Relaxed structures from a DFT study of Ir on Bi's site in Bi2Se3 (R-3m)

They can include metastable forms and reference structures, such as a clean host or a free molecule. Learned potentials proposed many of the starting structures, and made any amorphous part.

A periodic cell (Bi19IrSe30, charge +2, net moment 2 μB), relaxed in HSE06:
50
Lattice="-10.3616 3.5894 0 -4.1447 -4.7858 -9.76 -6.217 -5.9823 9.76" pbc="T T T"
Bi -12.408 -2.381 -7.806
Bi -8.285 -2.412 -7.81
Se -14.516 -3.578 -6.313
Se -10.342 -3.635 -6.29
Se -6.238 -3.606 -6.282
Se -12.419 0.043 -6.283
Se -16.603 -4.783 -3.448
Se -12.46 -4.79 -3.414
Se -8.272 -4.8 -3.427
Se -14.505 -1.214 -3.429
Se -10.302 -1.231 -3.428
Se -6.183 -1.2 -3.432
Bi -18.668 -5.96 -1.898
Bi -14.525 -6.016 -1.937
Bi -10.368 -6.001 -1.888
Bi -6.228 -5.993 -1.909
Bi -12.446 -2.418 -1.891
Bi -8.309 -2.381 -1.946
Bi -4.144 -2.397 -1.91
Bi -10.326 1.235 -1.932
Se -16.591 -7.172 0.013
Se -12.448 -7.158 0.004
Se -8.308 -7.205 0.004
Se -10.326 -3.592 0.009
Se -8.294 -0.005 0.018
Se -4.179 0.008 0
Se -0.024 -0.01 0.015
Se -5.953 -3.753 0.211
Se -14.486 -3.289 0.197
Se -12.69 -0.138 0.208
Ir -14.502 -1.185 1.646
Bi -16.551 -4.771 1.915
Bi -12.463 -4.763 1.917
Bi -8.269 -4.768 1.914
Bi -10.409 -1.176 1.9
Bi -6.228 -1.245 1.914
Bi -2.072 -1.233 1.926
Bi -10.37 -8.372 1.974
Se -5.886 -5.778 3.128
Se -4.165 -2.774 3.138
Se -12.766 -2.189 3.137
Se -8.335 -2.388 3.437
Se -14.49 -5.954 3.466
Se -10.334 -5.931 3.475
Se -8.292 -7.202 6.333
Se -14.565 -3.625 6.307
Se -6.244 -3.606 6.329
Se -10.387 -3.539 6.325
Bi -12.441 -4.786 7.89
Bi -8.286 -4.776 7.883

A periodic cell (Bi19IrSe30, charge +1, net moment 1 μB), relaxed in HSE06:
50
Lattice="-10.3616 3.5894 0 -4.1447 -4.7858 -9.76 -6.217 -5.9823 9.76" pbc="T T T"
Bi -12.401 -2.391 -7.799
Bi -8.281 -2.404 -7.801
Se -14.512 -3.59 -6.316
Se -10.333 -3.606 -6.286
Se -6.237 -3.609 -6.281
Se -12.406 0.036 -6.28
Se -16.597 -4.801 -3.43
Se -12.467 -4.797 -3.409
Se -8.288 -4.799 -3.42
Se -14.499 -1.21 -3.433
Se -10.305 -1.223 -3.423
Se -6.199 -1.192 -3.432
Bi -18.675 -5.966 -1.882
Bi -14.537 -6.009 -1.927
Bi -10.375 -6.001 -1.881
Bi -6.231 -5.994 -1.907
Bi -12.451 -2.417 -1.888
Bi -8.311 -2.378 -1.937
Bi -4.147 -2.392 -1.915
Bi -10.33 1.234 -1.92
Se -16.593 -7.179 0.016
Se -12.436 -7.175 0.014
Se -8.302 -7.201 0.004
Se -10.326 -3.586 0.005
Se -8.313 -0.002 0.005
Se -4.18 0 0.003
Se -0.019 0 0.007
Se -5.963 -3.74 0.185
Se -14.471 -3.318 0.186
Se -12.701 -0.142 0.184
Ir -14.509 -1.198 1.611
Bi -16.549 -4.766 1.915
Bi -8.258 -4.763 1.909
Bi -12.451 -4.75 1.914
Bi -2.09 -1.252 1.925
Bi -10.411 -1.177 1.893
Bi -6.198 -1.247 1.912
Bi -10.365 -8.373 1.979
Se -5.878 -5.775 3.113
Se -4.16 -2.774 3.141
Se -12.771 -2.183 3.118
Se -8.344 -2.394 3.426
Se -14.483 -5.945 3.46
Se -10.296 -5.935 3.474
Se -8.295 -7.192 6.338
Se -14.571 -3.626 6.316
Se -6.248 -3.604 6.341
Se -10.403 -3.539 6.335
Bi -12.451 -4.784 7.899
Bi -8.287 -4.767 7.895

A periodic cell (Bi19IrSe30), relaxed in HSE06:
50
Lattice="-10.3616 3.5894 0 -4.1447 -4.7858 -9.76 -6.217 -5.9823 9.76" pbc="T T T"
Bi -12.41 -2.392 -7.799
Bi -8.287 -2.402 -7.81
Se -14.521 -3.591 -6.317
Se -10.34 -3.607 -6.293
Se -6.248 -3.605 -6.287
Se -12.411 0.043 -6.284
Se -16.588 -4.805 -3.427
Se -12.474 -4.799 -3.41
Se -8.301 -4.789 -3.413
Se -14.515 -1.215 -3.436
Se -10.308 -1.22 -3.408
Se -6.235 -1.199 -3.42
Bi -18.672 -5.965 -1.877
Bi -14.534 -6.009 -1.923
Bi -10.378 -5.989 -1.877
Bi -6.225 -5.982 -1.903
Bi -12.452 -2.411 -1.881
Bi -8.311 -2.375 -1.916
Bi -4.146 -2.392 -1.919
Bi -10.344 1.233 -1.901
Se -16.597 -7.185 0.012
Se -12.439 -7.186 0.011
Se -8.31 -7.203 -0.001
Se -10.359 -3.582 -0.005
Se -8.295 0.009 0.002
Se -4.163 0.001 -0.008
Se -0.014 0.004 0.003
Se -5.965 -3.725 0.165
Se -14.484 -3.313 0.174
Se -12.671 -0.132 0.173
Ir -14.498 -1.194 1.6
Bi -8.231 -4.779 1.924
Bi -16.539 -4.745 1.92
Bi -12.444 -4.743 1.912
Bi -6.205 -1.269 1.908
Bi -2.094 -1.258 1.909
Bi -10.419 -1.204 1.906
Bi -10.371 -8.357 1.986
Se -5.87 -5.785 3.123
Se -4.148 -2.779 3.121
Se -12.769 -2.198 3.125
Se -14.492 -5.95 3.448
Se -8.302 -2.415 3.445
Se -10.323 -5.944 3.484
Se -8.261 -7.179 6.325
Se -14.574 -3.629 6.339
Se -6.226 -3.588 6.338
Se -10.396 -3.536 6.336
Bi -12.466 -4.791 7.906
Bi -8.281 -4.77 7.88

A periodic cell (Bi19IrSe30, charge +4), relaxed in HSE06:
50
Lattice="-10.3616 3.5894 0 -4.1447 -4.7858 -9.76 -6.217 -5.9823 9.76" pbc="T T T"
Bi -12.408 -2.379 -7.812
Bi -8.294 -2.41 -7.801
Se -14.516 -3.575 -6.313
Se -10.34 -3.645 -6.275
Se -6.246 -3.603 -6.268
Se -12.435 0.046 -6.283
Se -16.605 -4.77 -3.478
Se -12.439 -4.776 -3.426
Se -8.247 -4.798 -3.448
Se -14.492 -1.207 -3.426
Se -10.305 -1.232 -3.448
Se -6.143 -1.204 -3.443
Bi -8.305 -2.375 -1.974
Bi -10.312 1.251 -1.962
Bi -18.654 -5.951 -1.924
Bi -14.512 -6.016 -1.949
Bi -10.357 -6.005 -1.909
Bi -6.223 -5.995 -1.916
Bi -12.431 -2.416 -1.896
Bi -4.142 -2.405 -1.889
Se -16.581 -7.158 0.01
Se -8.311 -7.204 0.005
Se -12.456 -7.139 -0.015
Se -10.312 -3.606 0.014
Se -8.291 -0.001 0.019
Se -4.187 0.027 0.006
Se -0.026 -0.019 0.023
Se -5.954 -3.777 0.248
Se -14.486 -3.282 0.223
Se -12.699 -0.147 0.244
Ir -14.506 -1.189 1.687
Bi -16.563 -4.778 1.906
Bi -12.471 -4.779 1.929
Bi -8.287 -4.763 1.914
Bi -10.398 -1.162 1.894
Bi -6.231 -1.243 1.931
Bi -2.071 -1.221 1.94
Bi -10.378 -8.378 1.978
Se -5.902 -5.776 3.136
Se -12.746 -2.184 3.138
Se -4.169 -2.772 3.166
Se -8.352 -2.375 3.444
Se -14.507 -5.944 3.484
Se -10.334 -5.932 3.489
Se -8.324 -7.221 6.338
Se -14.546 -3.614 6.265
Se -6.245 -3.622 6.307
Se -10.367 -3.542 6.316
Bi -12.425 -4.779 7.872
Bi -8.284 -4.782 7.885

A periodic cell (Bi19IrSe30, charge +3, net moment 3 μB), relaxed in HSE06:
50
Lattice="-10.3616 3.5894 0 -4.1447 -4.7858 -9.76 -6.217 -5.9823 9.76" pbc="T T T"
Bi -12.404 -2.387 -7.813
Bi -8.287 -2.419 -7.821
Se -14.524 -3.577 -6.325
Se -10.342 -3.65 -6.303
Se -6.236 -3.637 -6.289
Se -12.407 0.048 -6.29
Se -16.611 -4.777 -3.46
Se -12.456 -4.758 -3.41
Se -8.251 -4.801 -3.42
Se -10.338 -1.255 -3.404
Se -14.495 -1.219 -3.432
Se -6.199 -1.195 -3.443
Bi -14.527 -6.012 -1.951
Bi -18.661 -5.952 -1.905
Bi -10.363 -5.999 -1.88
Bi -6.225 -5.99 -1.919
Bi -12.454 -2.41 -1.881
Bi -8.308 -2.383 -1.935
Bi -4.148 -2.388 -1.923
Bi -10.332 1.253 -1.936
Se -16.585 -7.161 0.019
Se -8.309 -7.204 0.009
Se -12.45 -7.147 0.012
Se -10.319 -3.596 0.018
Se -8.279 0.002 0.023
Se -4.177 0.002 -0.001
Se -0.039 -0.019 0.027
Se -5.959 -3.757 0.206
Se -14.486 -3.279 0.235
Se -12.701 -0.139 0.209
Ir -14.507 -1.188 1.643
Bi -16.553 -4.783 1.929
Bi -12.45 -4.764 1.935
Bi -8.271 -4.771 1.916
Bi -10.406 -1.186 1.901
Bi -6.237 -1.243 1.905
Bi -2.06 -1.227 1.911
Bi -10.369 -8.368 1.967
Se -5.879 -5.789 3.137
Se -4.157 -2.789 3.129
Se -12.764 -2.185 3.148
Se -8.33 -2.392 3.434
Se -14.488 -5.96 3.459
Se -10.345 -5.939 3.481
Se -8.293 -7.187 6.329
Se -14.562 -3.626 6.306
Se -6.243 -3.604 6.332
Se -10.383 -3.533 6.317
Bi -12.443 -4.79 7.883
Bi -8.296 -4.763 7.881

A periodic cell (Bi19IrSe30, charge +3, net moment 1 μB), relaxed in DD-RSH-CAM with forces of up to 0.10 eV/Å left:
50
Lattice="-10.3616 3.5894 0 -4.1447 -4.7858 -9.76 -6.217 -5.9823 9.76" pbc="T T T"
Bi -12.405 -2.386 -7.8
Bi -8.284 -2.415 -7.788
Se -14.514 -3.575 -6.297
Se -10.331 -3.628 -6.262
Se -6.23 -3.611 -6.254
Se -12.42 0.045 -6.262
Se -16.602 -4.78 -3.465
Se -8.254 -4.799 -3.452
Se -10.311 -1.235 -3.458
Se -6.175 -1.189 -3.472
Se -12.438 -4.786 -3.429
Se -14.485 -1.208 -3.441
Bi -8.3 -2.375 -1.975
Bi -10.324 1.239 -1.96
Bi -18.662 -5.967 -1.91
Bi -14.519 -6.01 -1.948
Bi -10.357 -6.01 -1.9
Bi -6.224 -5.991 -1.912
Bi -12.436 -2.418 -1.885
Bi -4.152 -2.395 -1.904
Se -16.575 -7.168 0.019
Se -8.295 -7.203 0.01
Se -12.439 -7.149 0
Se -10.325 -3.596 0.006
Se -8.307 -0.003 0.005
Se -4.19 0.014 -0.004
Se -0.02 -0.011 0.019
Se -5.971 -3.767 0.227
Se -14.48 -3.303 0.211
Se -12.713 -0.143 0.207
Ir -14.514 -1.204 1.662
Bi -16.559 -4.782 1.921
Bi -12.463 -4.761 1.942
Bi -8.283 -4.754 1.918
Bi -10.416 -1.161 1.898
Bi -6.227 -1.242 1.925
Bi -2.077 -1.239 1.936
Bi -10.374 -8.375 1.985
Se -5.906 -5.775 3.129
Se -4.173 -2.78 3.15
Se -12.766 -2.181 3.149
Se -14.495 -5.953 3.505
Se -10.327 -5.934 3.516
Se -8.356 -2.376 3.45
Se -8.322 -7.213 6.317
Se -14.563 -3.623 6.26
Se -6.24 -3.622 6.314
Se -10.38 -3.543 6.307
Bi -12.439 -4.778 7.867
Bi -8.287 -4.778 7.88

A periodic cell (Bi19IrSe30, charge +2, net moment 2 μB), relaxed in DD-RSH-CAM:
50
Lattice="-10.3616 3.5894 0 -4.1447 -4.7858 -9.76 -6.217 -5.9823 9.76" pbc="T T T"
Bi -12.409 -2.383 -7.799
Bi -8.287 -2.409 -7.802
Se -14.517 -3.579 -6.297
Se -10.339 -3.628 -6.269
Se -6.243 -3.607 -6.264
Se -12.422 0.046 -6.266
Se -16.601 -4.787 -3.463
Se -12.458 -4.789 -3.433
Se -8.275 -4.798 -3.444
Se -14.507 -1.213 -3.443
Se -10.306 -1.23 -3.443
Se -6.185 -1.199 -3.449
Bi -8.307 -2.38 -1.951
Bi -18.665 -5.963 -1.906
Bi -14.524 -6.012 -1.942
Bi -10.368 -6 -1.897
Bi -6.227 -5.992 -1.911
Bi -12.445 -2.416 -1.893
Bi -4.146 -2.398 -1.911
Bi -10.33 1.234 -1.938
Se -16.588 -7.172 0.012
Se -12.448 -7.162 0.001
Se -8.31 -7.205 0.005
Se -10.329 -3.593 0.005
Se -8.295 0 0.012
Se -4.176 0.01 0.001
Se -0.022 -0.01 0.016
Se -5.959 -3.75 0.211
Se -14.487 -3.295 0.196
Se -12.687 -0.137 0.205
Ir -14.501 -1.187 1.647
Bi -16.55 -4.765 1.921
Bi -12.46 -4.756 1.926
Bi -8.263 -4.77 1.924
Bi -10.411 -1.181 1.907
Bi -6.225 -1.249 1.923
Bi -2.078 -1.239 1.931
Bi -10.374 -8.37 1.983
Se -5.882 -5.777 3.137
Se -4.164 -2.78 3.147
Se -12.767 -2.185 3.147
Se -14.493 -5.95 3.483
Se -10.332 -5.934 3.499
Se -8.332 -2.391 3.459
Se -8.295 -7.204 6.316
Se -14.561 -3.627 6.289
Se -6.241 -3.609 6.311
Se -10.384 -3.541 6.309
Bi -12.443 -4.786 7.882
Bi -8.287 -4.777 7.876

A periodic cell (Bi19IrSe30, charge +1, net moment 1 μB), relaxed in DD-RSH-CAM:
50
Lattice="-10.3616 3.5894 0 -4.1447 -4.7858 -9.76 -6.217 -5.9823 9.76" pbc="T T T"
Bi -12.402 -2.393 -7.793
Bi -8.281 -2.405 -7.794
Se -14.512 -3.588 -6.298
Se -10.332 -3.606 -6.269
Se -6.236 -3.61 -6.264
Se -12.404 0.038 -6.262
Se -6.2 -1.189 -3.452
Se -16.599 -4.8 -3.445
Se -12.464 -4.797 -3.425
Se -8.286 -4.8 -3.433
Se -14.497 -1.209 -3.446
Se -10.305 -1.223 -3.44
Bi -18.675 -5.969 -1.889
Bi -14.537 -6.005 -1.934
Bi -10.374 -6.001 -1.887
Bi -6.23 -5.993 -1.909
Bi -12.447 -2.414 -1.891
Bi -8.306 -2.376 -1.943
Bi -4.148 -2.391 -1.917
Bi -10.334 1.233 -1.927
Se -16.59 -7.178 0.016
Se -12.436 -7.173 0.015
Se -8.299 -7.201 0.007
Se -10.327 -3.583 0.002
Se -8.314 -0.002 0
Se -4.182 -0.001 0.002
Se -0.018 0 0.008
Se -5.969 -3.741 0.186
Se -14.47 -3.321 0.186
Se -12.7 -0.14 0.181
Ir -14.51 -1.203 1.616
Bi -16.547 -4.764 1.923
Bi -8.256 -4.763 1.916
Bi -12.45 -4.747 1.924
Bi -2.091 -1.255 1.929
Bi -10.413 -1.178 1.899
Bi -6.2 -1.25 1.918
Bi -10.366 -8.374 1.988
Se -5.879 -5.772 3.124
Se -4.161 -2.78 3.146
Se -12.774 -2.181 3.131
Se -8.344 -2.395 3.446
Se -14.481 -5.946 3.481
Se -10.3 -5.937 3.498
Se -8.297 -7.192 6.32
Se -14.571 -3.625 6.296
Se -6.248 -3.606 6.326
Se -10.402 -3.539 6.318
Bi -12.453 -4.781 7.89
Bi -8.29 -4.768 7.888

A periodic cell (Bi19IrSe30), relaxed in DD-RSH-CAM with forces of up to 0.13 eV/Å left:
50
Lattice="-10.3616 3.5894 0 -4.1447 -4.7858 -9.76 -6.217 -5.9823 9.76" pbc="T T T"
Se -4.159 -4.783 -9.755
Bi -12.412 -2.394 -7.796
Bi -8.287 -2.401 -7.807
Se -14.518 -3.587 -6.308
Se -10.339 -3.611 -6.289
Se -6.247 -3.609 -6.279
Se -12.41 0.044 -6.277
Se -16.591 -4.803 -3.428
Se -12.475 -4.797 -3.418
Se -8.301 -4.792 -3.414
Se -14.514 -1.217 -3.442
Se -10.312 -1.223 -3.413
Se -6.233 -1.199 -3.429
Bi -18.673 -5.969 -1.885
Bi -14.534 -6.002 -1.927
Bi -10.378 -5.987 -1.882
Bi -6.223 -5.981 -1.903
Bi -12.451 -2.409 -1.883
Bi -8.305 -2.376 -1.918
Bi -4.148 -2.392 -1.921
Bi -10.347 1.229 -1.905
Se -16.594 -7.182 0.012
Se -12.44 -7.185 0.009
Se -8.309 -7.202 0.002
Se -10.355 -3.581 -0.003
Se -8.299 0.004 0.003
Se -4.161 0.001 -0.008
Se -5.968 -3.724 0.16
Se -14.486 -3.313 0.173
Se -12.672 -0.132 0.169
Ir -14.502 -1.192 1.603
Bi -8.226 -4.776 1.926
Bi -16.534 -4.744 1.923
Bi -12.448 -4.745 1.915
Bi -6.205 -1.271 1.909
Bi -2.093 -1.26 1.91
Bi -10.42 -1.202 1.911
Bi -10.372 -8.357 1.991
Se -5.867 -5.783 3.127
Se -4.147 -2.78 3.12
Se -12.773 -2.197 3.119
Se -14.491 -5.951 3.462
Se -10.323 -5.938 3.491
Se -8.304 -2.409 3.452
Se -8.265 -7.18 6.321
Se -14.569 -3.632 6.335
Se -6.228 -3.589 6.338
Se -10.396 -3.542 6.333
Bi -12.466 -4.791 7.899
Bi -8.283 -4.772 7.874

A periodic cell (Bi19IrSe30, charge +4), relaxed in DD-RSH-CAM:
50
Lattice="-10.3616 3.5894 0 -4.1447 -4.7858 -9.76 -6.217 -5.9823 9.76" pbc="T T T"
Bi -12.409 -2.383 -7.805
Bi -8.296 -2.408 -7.793
Se -14.516 -3.576 -6.296
Se -10.338 -3.636 -6.254
Se -6.253 -3.604 -6.251
Se -12.437 0.049 -6.267
Se -16.603 -4.775 -3.491
Se -8.252 -4.796 -3.464
Se -10.306 -1.23 -3.463
Se -6.147 -1.204 -3.461
Se -12.439 -4.777 -3.447
Se -14.493 -1.207 -3.44
Bi -14.512 -6.011 -1.956
Bi -8.302 -2.373 -1.978
Bi -10.314 1.25 -1.968
Bi -18.652 -5.953 -1.93
Bi -10.358 -6.002 -1.918
Bi -6.223 -5.992 -1.919
Bi -12.43 -2.413 -1.899
Bi -4.143 -2.405 -1.89
Se -16.578 -7.16 0.008
Se -8.314 -7.204 0.005
Se -12.457 -7.143 -0.016
Se -10.316 -3.606 0.008
Se -8.289 0.005 0.012
Se -4.184 0.027 0.006
Se -0.023 -0.017 0.022
Se -5.96 -3.774 0.247
Se -14.486 -3.289 0.221
Se -12.695 -0.147 0.238
Ir -14.505 -1.193 1.687
Bi -16.561 -4.769 1.913
Bi -12.468 -4.768 1.938
Bi -8.279 -4.764 1.927
Bi -10.401 -1.169 1.9
Bi -6.23 -1.25 1.941
Bi -2.077 -1.232 1.945
Bi -10.382 -8.375 1.987
Se -5.898 -5.776 3.145
Se -4.168 -2.78 3.174
Se -12.747 -2.178 3.15
Se -14.509 -5.942 3.498
Se -10.335 -5.935 3.513
Se -8.348 -2.378 3.469
Se -14.54 -3.615 6.249
Se -8.323 -7.22 6.321
Se -6.242 -3.626 6.292
Se -10.363 -3.544 6.301
Bi -12.428 -4.781 7.864
Bi -8.285 -4.783 7.88

A periodic cell (Bi19IrSe30, charge +3, net moment 1 μB), relaxed in DD-RSH-CAM:
50
Lattice="-10.3616 3.5894 0 -4.1447 -4.7858 -9.76 -6.217 -5.9823 9.76" pbc="T T T"
Bi -12.404 -2.389 -7.805
Bi -8.289 -2.415 -7.81
Se -14.525 -3.578 -6.308
Se -10.34 -3.647 -6.283
Se -6.241 -3.635 -6.269
Se -12.412 0.05 -6.273
Se -16.609 -4.78 -3.476
Se -6.202 -1.195 -3.46
Se -12.455 -4.758 -3.428
Se -8.254 -4.8 -3.435
Se -10.338 -1.253 -3.418
Se -14.496 -1.22 -3.444
Bi -14.527 -6.008 -1.958
Bi -18.658 -5.956 -1.911
Bi -10.364 -5.996 -1.888
Bi -6.225 -5.991 -1.921
Bi -12.453 -2.408 -1.882
Bi -8.305 -2.38 -1.94
Bi -4.15 -2.389 -1.924
Bi -10.335 1.251 -1.942
Se -16.583 -7.162 0.018
Se -12.452 -7.151 0.01
Se -8.311 -7.205 0.009
Se -10.323 -3.594 0.014
Se -8.28 0.006 0.018
Se -4.174 0.003 -0.001
Se -0.034 -0.017 0.025
Se -5.963 -3.756 0.203
Se -14.486 -3.283 0.234
Se -12.696 -0.139 0.205
Ir -14.507 -1.187 1.645
Bi -16.552 -4.775 1.937
Bi -12.448 -4.76 1.94
Bi -8.262 -4.774 1.924
Bi -6.232 -1.25 1.912
Bi -10.407 -1.189 1.905
Bi -2.068 -1.233 1.917
Bi -10.373 -8.368 1.975
Se -5.873 -5.786 3.147
Se -4.157 -2.793 3.144
Se -12.767 -2.184 3.153
Se -14.488 -5.956 3.476
Se -10.347 -5.939 3.501
Se -8.327 -2.393 3.452
Se -8.295 -7.188 6.312
Se -14.557 -3.629 6.288
Se -6.24 -3.605 6.317
Se -10.379 -3.537 6.302
Bi -12.444 -4.79 7.875
Bi -8.296 -4.765 7.874
